DFT results

PdSe2 (Pa-3); LDA; calculated bandgap: 0.0 eV [experiment: PdSe2 (Pbca): band gap 0.4 eV (powder, resistivity)]
theta-CuAl₂ (I4/mcm), -1.5% uniaxial deformation along [100]; HSE06 (remark: doubtful: the k-mesh, or the interpolation on it, may be too coarse); N(E) within ~0.2 eV of E_F: 0.288 states/eV per atom
RuTiPb₄O₈ (Cmmm); r²SCAN; ΔE_f: -1.6 eV per atom
antifluorite rubidium monoxide (Fm3̄m), pressurized to 0.5 GPa; HSE06; calculated bandgap: 2.7 eV
CaPt2GaSi (P4/nmm); r²SCAN; volume: 18 Å³/atom
AlPt₂Ti (P4/mmm), biaxial ε_∥ = -2%, (001) plane; r²SCAN; calculated bandgap: 0.0 eV
NiAg₂SiTe₄ (I4̄2m); r²SCAN; N(E) within ~0.2 eV of E_F: 0.634 states/eV per atom
Hf₂CN₄ (P3̄m1), biaxial ε_∥ = +1%, (0001) plane; r2SCAN0; calculated bandgap: 4.5 eV
GaLiNaSbS₄ (P2/m); vdW-DF-C09; calculated bandgap: 0.2 eV
Hg₃BeSeTe₃ (Amm2); HSE06; calculated minimum direct energy gap: 0.510 eV; median of the energy distribution of optical transitions: 3.854 eV
Pb₃GeSe₄ (R3̄m); PBEsol; ΔE_f: -0.4 eV per atom
Ir₂SrB₂ (Fddd), biaxial ε_∥ = +3%, (001) plane; PET-OMAD-S (machine-learned potential); ΔE vs. the undeformed cell: 18.97 meV/atom; average in-plane normal stress (+ tensile, − compressive): 6.923 GPa